DFT results

Compound	Theory	Atomic volume [Å3/atom]	experiment
L12 TiZn₃	LAK	15.3	volume = 15.20 Å³/atom (diffraction)